Formula & Space group & Case & Theory & Remark & Result & experiment \\
\hline
M-YTaO4 & C2/c & +3% strain applied along the [100] axis & r²SCAN & without LO-TO splitting & top zone-centre optical mode 812 cm-1 & unstrained YTaO4 (C2/c): highest zone-centre phonon = 825 cm⁻¹ (powder, Raman at room temperature) \\
MgNiO2 & Pmmm & - & rigid-ion Morse (force field) & - & bulk modulus B0 180 GPa & - \\
AgCd2AlSe4 & I-42m & - & N12 & - & electron effective mass m* 0.10 m₀ & - \\
Cs2TlVSe4 & I-42m & at 0.5 GPa & PBEsol+U & - & calculated minimum direct band gap 1.836 eV & - \\